According to vdW-DF-cx, C16 Zr2Ni has a magnetic moment per atom of 0.00 μB/atom.
According to r2SCANh, Fe2GeO4 (space group Fd-3m) (remark: in its own antiferromagnetic order) has a magnetic moment per atom of 0.00 μB/atom.
According to r2SCAN0, 2-manganese tetraphosphide has a magnetic moment per atom of 0.00 μB/atom.
According to rev-vdW-DF2, La3Se4 (space group #220) has a magnetic moment per atom of 0.00 μB/atom.
At the rev-vdW-DF2 level, Heusler Pd2HfIn shows a magnetic moment per atom of 0.00 μB/atom.
According to SCAN, B1 chromium mononitride (remark: in its own antiferromagnetic order) has a magnetic moment per atom of 0.00 μB/atom.
At the B3LYP level, cubic GaV4Se8 shows a magnetic moment per atom of 0.54 μB/atom. In experiments on GaV4Se8 (rhombohedral lacunar spinel, R3m), the saturation moment per atom is 0.06462 μB (single crystal, in a saturating field, SQUID magnetometry).
According to BLYP, NaYbS2 (space group #166) (remark: in its own antiferromagnetic order) has a magnetic moment per atom of 0.00 μB/atom. In the lab, NaYbS2 (R-3m) shows a saturation moment per atom of 0.4 μB (in a saturating field, in the basal plane, high-field magnetization).